Simulation summary

Calculations on spinel Sc2MgS4 with DFT-PBEsol yield a harmonic mean of the directional hole effective masses of 0.542 m₀.
With revTPSS, we obtain for VHfCSi [R3m] a formation energy per atom of -0.59 eV atom⁻¹.
With GW (G₀W₀@LDA), we obtain for tetragonal TiBaO3 a calculated lowest direct band-gap energy E_dir of 3.813 eV. Measurements on it find a smallest direct gap of 3.05 eV (tetragonal, single crystal, 298 K, from k^2 extrapolation, optical absorption edge).
Calculations on an ultrathin sheet of SnCdO2 with DFT (LDA) yield a CBM depth below vacuum of 3.59 eV.
With DFT-r2SCAN, we obtain for Ti2CuAl [Cmmm] (+1.2% uniaxial strain along [100]) an average DOS within approximately ±0.2 eV of the Fermi level of 0.951 states/eV per atom, an average Fermi velocity of 3.101 10⁵ m/s, an E_strained − E_unstrained of 0.733 meV per atom and a stress along the uniaxial loading direction (positive for tension) of 1.388 GPa.
Calculations on ordered Ga0.5Al0.5As [P1] with PET-OMAD-S (machine-learned potential) yield a volume of 22.8 Å³/atom.
With PBE+D3(BJ), we obtain for Sb2Se2Te [R-3m] (remark: without LO-TO splitting) a highest optical phonon frequency at Γ of 193 cm⁻¹.
Calculations on ST12 C with non-SCC DFTB (tight binding) yield a volume of 5.7 Å³/atom. In experiments on C (Fd-3m), the volume is 5.67 Å³/atom (303 K, diffraction).
With DFT (LDA), we obtain for Al2GaScN4 [P-42m] (+0.8% biaxial strain parallel to (001)) a calculated lowest direct band-gap energy E_dir of 3.350 eV.
With WC, we obtain for ordered Hf0.75Zr0.25O2 [Pmm2] (+1.5% biaxial strain parallel to (100)) (remark: doubtful) a harmonic mean of the directional hole effective masses of 1.171 m₀.
Calculations on CuGaSSe [Cc] (+1.5% biaxial strain in the (001) plane) with HSE06+D3(BJ)-ATM yield a calculated lowest direct band-gap energy E_dir of 1.467 eV. Experimentally, unstrained CuGaSSe (I-42d) has an optical gap of 1.92 eV (absorption).
Calculations on Pd3Pt3Fe2 [P4mm] with DFT-PBE yield an average DOS within approximately ±0.2 eV of the Fermi level of 0.931 states/eV per atom, a near-EF spin polarization of -39.51 % and a maximum atom-resolved spin moment of 3.254 Bohr magnetons.
Calculations on Co8FeTi3 [P6_3mc] with DFT-PBE yield a lattice parameter along the a axis of 4.698 Å and a cell parameter along the c axis of 15.22 Å.
Calculations on In3PSb2 [I-4m2] (+0.5% biaxial strain parallel to (001)) with DFT-PBE yield a minimum optical phonon frequency ω_min at the Γ point (imaginary modes negative) of 35.71 cm⁻¹.
Calculations on Nb2HfCN2 [P3m1] (+3% (0001) biaxial strain, out-of-plane dimension fixed) with BLYP yield an average DOS within approximately ±0.2 eV of the Fermi level of 0.504 states/eV per atom, an E_strained − E_unstrained of 35.26 meV per atom and a ⟨σ∥⟩ (tension positive) of 15.01 GPa.
Calculations on CoFe [Pm-3m] with DFT-PBE (remark: doubtful: it includes the strain energy of another functional's geometry) yield a formation energy per atom of -0.04 eV atom⁻¹.